How well do first-principles methods describe Lu6Ge4O17 (P2/c)?

Volume
- calculated, HSE06: 13.69 Å³/atom
- calculated, r2SCAN: 13.56 Å³/atom
- lab: 13.47 Å³/atom (diffraction)